BaNi2As2 (C2/m, #12) was studied in PBEsol (remark: doubtful: it includes the strain energy of another functional's geometry), where its formation energy equals -0.67 eV/atom.

Within r2SCAN, wurtzite-stannite Cu2MnSiS4 is found to have a formation energy of -0.73 eV/atom.

The (11-20) surface plane of TiCrSb2 (P-3m1, #164) (thickness t = 8.1 Å) was studied in PBEsol, where its surface formation energy equals 1.36 J m-2.

Al3GaPAs2Sb (Cm, #8) was studied in PBEsol, where its atomic volume equals 23.6 Å³ per atom.

ordered CdS0.75Te0.25 (Pmm2, #25) was studied in HSE06@PBE, where its calculated band-gap energy equals 1.07 eV.

NbWS4 (Cm, #8) was studied in PBE+rVV10L (remark: doubtful: it includes the strain energy of another functional's geometry), where its formation energy equals -0.98 eV/atom.

Within PBEsol, gallium-site lead in GaN (gallium mononitride) (on 1 of 18 sublattice sites) is found to have an a-axis length of 3.215 Å, a c of 5.251 Å, a ⟨d⟩ from the doped site to its 4 NNs of 2.237 Å and a relative variation of the volume per atom of 3.255 %.

Magnesium-site lead in CsCl-type MgSc (on 1 of 16 sublattice sites) was studied in PBEsol, where its average DOS within approximately ±0.4 eV of the Fermi level equals 1.063 states/eV per atom.

Within HSE06@PBE, neutral germanium on the silicon site in ordered Si0.5Ge0.5 (C2/c, #15) (64 atoms per supercell) is found to have a calculated largest energy gap near the Fermi level of 1.092 eV and a calculated highest occupied to lowest unoccupied eigenvalue gap of 1.092 eV. In the lab, Si0.5Ge0.5 (alloy, amorphous) shows an optical gap of 1.45 eV (film, hydrogenated a-Si,Ge:H, about 50 at.% Ge, glow discharge, Tauc plot).

Within SevenNet-l3i5 (machine-learned potential), neutral phosphorus on the aluminum site in Ga2AlP2As (P3m1, #156) (24-atom supercell, elemental reference states) is found to have a defect formation enthalpy ΔHf of 1.97 eV.

Within PET-OMAD-S (machine-learned potential), HfTa2Nb2C5 (Imm2, #44) is found to have an atomic volume of 11.2 Å³ per atom.

RbCd4As3 (P4/mmm) was studied in MACE-MPA-0 (machine-learned potential), where its formation energy equals -0.24 eV/atom.

MgTa2O6 (magnesium ditantalate) (P4_2/mnm, #136) was studied in LDA (remark: doubtful: it includes the strain energy of another functional's geometry), where its formation energy equals -3.25 eV/atom.

Within WC, potassium-site barium in bütschliite K2CaC2O6 (on 1 of 8 sublattice sites) is found to have a substitutional energy of 0.59 eV.

alpha-quartz silicon(IV) oxide (P3_221, #154) was studied in MS2 (remark: doubtful: it includes the strain energy of another functional's geometry), where its formation energy equals -2.92 eV/atom. In the lab, it shows a formation enthalpy of -910.7 kJ/mol (alpha quartz, single crystal, 298.15 K).

In2Ga3AlSb6 (Cm, #8) was studied in r2SCAN+D4 (remark: doubtful: the gap is so narrow that the bands may be inverted), where its mh* (harmonic average over directions) equals 0.086 m_0.

Within PBE+D3(BJ), neutral vanadium on the tungsten site (site 2 of 2) in VW2NbS8 (Pmm2, #25) (24-atom supercell, elemental reference states) is found to have a defect formation enthalpy ΔHf of -0.01 eV.

hcp Ag (P63/mmc) was studied in SCC-DFTB (tight binding), where its atomic volume equals 19.3 Å³ per atom. Measurements on Ag (P63/mmc) find a volume of 17.81 Å³/atom (diffraction).

Ta2PdS6 (C2/m) was studied in LDA (remark: doubtful: it includes the strain energy of another functional's geometry), where its formation energy equals -1.00 eV/atom.

Within LDA, Y3Sc2InN6 (Pmm2, #25) (remark: doubtful: it includes the strain energy of another functional's geometry) is found to have a formation energy of -1.75 eV/atom.

GeBi2Te4 (I-4m2, #119) was studied in PET-OMAD-S (machine-learned potential), where its max. Γ phonon freq. (computed cell) equals 109.5 cm^-1.

Within PBEsol, SnCSi4 (P2/c, #13) is found to have a SnSi2–CSi2 mixing energy (I41/amd endmembers as reference) of 98.24 meV/atom.

orthorhombic tungsten monophosphide was studied in PBE, where its a-axis length equals 5.754 Å, its b lattice parameter equals 3.269 Å, its c equals 6.251 Å, its ρ_calc equals 12.13 g/cm3, its average distance from each atom to its closest neighbor equals 2.474 Å and its shortest interatomic distance d_min equals 2.474 Å. Experimentally, it has a = 5.722, b = 3.243, c = 6.211 Å (MnP-type orthorhombic, 300 K, Pnma setting, powder X-ray diffraction, on the paper's own axes) and a density of 12.3 g/cm³ (MnP-type).

Neutral iron on the arsenic site in Na2FeZnAs2 (P-4m2, #115) (24-atom supercell, elemental reference states) was studied in PET-OMat-S (machine-learned potential) (remark: not the ground state), where its defect formation enthalpy ΔHf equals 2.77 eV.

The (110) surface plane of zinc-blende boron nitride (thickness t = 3.8 Å) was studied in r2SCAN, where its EA equals 5.44 eV. In the lab, BN (cubic, F-43m) shows an electron affinity of -0.3 eV.

hexagonal Pd2Ge was studied in PBE, where its average DOS within approximately ±0.4 eV of the Fermi level equals 0.256 states/eV per atom.

In substituting for Zn (site 2 of 3) in Mg2HgZn3S6 (P3m1) (1 in 9) was studied in PBEsol, where its a-axis length equals 3.939 Å, its c equals 19.49 Å, its ⟨d⟩ from the doped site to its 4 NNs equals 2.556 Å and its relative variation of the volume per atom equals 2.485 %.

Within LDA, a neutral Ga vacancy in ScGaAl2O6 (R3) (40-atom cell) is found to have a net spin magnetisation per cell of 3 μB and a highest spin moment of any atom of 0.333 μB.

wurtzite InP (P63mc) was studied in HSE03, where its calculated band-gap energy equals 1.11 eV. As measured, InP (P63mc) has a band gap of 1.42 eV (nanostructure, 300 K, photoluminescence).

ZrTa4C5 (C2/m) was studied in PBE, where its average DOS within approximately ±0.4 eV of the Fermi level equals 0.294 states/eV per atom.

Within LDA, the (11-20) surface plane of ordered AlP0.5As0.5 (R3m, #160) (thickness t = 7.9 Å) is found to have an EA of 4.52 eV.

Within PBEsol, the (010) surface plane of PbSi2Ge3 (Imm2, #44) (thickness t = 12.2 Å) is found to have a surface formation energy of 1.04 J m-2.